Calculated properties

Mg2ZnCdPt2O8 (Imm2) / DFT (PBEsol) / average volume per atom: 11.6 Å³/atom
CdMnCr4Se8 (F-43m) / r2SCAN meta-GGA / average volume per atom: 22.1 Å³/atom
wurtzite BP / PET-OMAD-S (machine-learned potential) / average volume per atom: 11.6 Å³/atom [observed: BP (F-43m): volume 11.77 Å³/atom (diffraction)]
LaNi2SbAs (Cmcm) / r2SCAN meta-GGA / average volume per atom: 18.9 Å³/atom